Computed values

At the M08-HX level, Cs₃RbRhO₄ (Cm, monoclinic) (+3.6% shear strain between [010] and [100]) shows a magnetic moment of 0.3 μB/atom.

At the PBEsol+SOC level, MnPd₂Au (Fm3̄m, cubic) shows a magnetic moment of 1.1 μB/atom.

At the DFT (r2SCAN) level, TiCo4Ge3 (I4/mmm) shows a magnetic moment of 0.5 μB/atom.

According to hybrid DFT (HSE06), MnAlGe (Pmmn) (spins parallel) has a magnetic moment of 1.0 μB/atom. When MnAlGe (Cu2Sb type, P4/nmm) is measured, the saturation moment per atom is 0.567 μB (spontaneous moment).

At the DFT (PBEsol) level, Ti5VAlC3 (R3m) (+0.5% uniaxial strain along [0001]) shows a magnetic moment of 0.0 μB/atom.

At the hybrid DFT (HSE06) level, MnHg₃Se₄ (P4̄3m, cubic) (spins alternating (110) planes) shows a magnetic moment of 0.0 μB/atom.

At the DFT (PBEsol) level, MnFe₂Co₄Pt₂ (P3m1, trigonal) (+2% biaxial strain in the (0001) plane, other dimensions held) shows a magnetic moment of 1.7 μB/atom.

At the DFT (LDA) level, GdSCl (P4/nmm, tetragonal) shows a magnetic moment of 2.3 μB/atom.

At the BEEF-vdW level, Fe₃Co₂Al₃ (R3m, rhombohedral) (at 12 GPa) shows a magnetic moment of 0.4 μB/atom.

At the DFT (r2SCAN) level, Ba₃Mn₂FeO₉ (P3m1, trigonal) (+0.75% biaxial strain in the (0001) plane) shows a magnetic moment of 0.3 μB/atom.

According to PBEsol+SOC, ZrTi4Co (P4/mmm) has a magnetic moment of 0.0 μB/atom.

According to DFT (LDA), Cu2CrSe4 (Ama2) has a magnetic moment of 0.1 μB/atom.

At the BLYP level, Rb₂IrCl₂Br₄ (I4/mmm, tetragonal) (on the lattice of Cs2IrCl2Br4) (remark: doubtful: the smearing may have much effect on the result) shows a magnetic moment of 0.1 μB/atom.

According to DFT (r2SCAN), U₄Te₃O₄ (I4/mmm, tetragonal) (+3% uniaxial strain along [001]) has a magnetic moment of 0.9 μB/atom.

At the DFT (LDA) level, Hf₂MnNi₃ (R3̄m, rhombohedral) (spins up-up-down-down) shows a magnetic moment of 0.0 μB/atom.

According to PBEsol+SOC, D022 VPt3 (I4/mmm) (spins alternating (001) planes) has a magnetic moment of 0.0 μB/atom. Experiment gives VPt3 (I4/mmm) a saturation moment per atom of 0.025 μB (4.2 K, high-field magnetization to 150 kOe).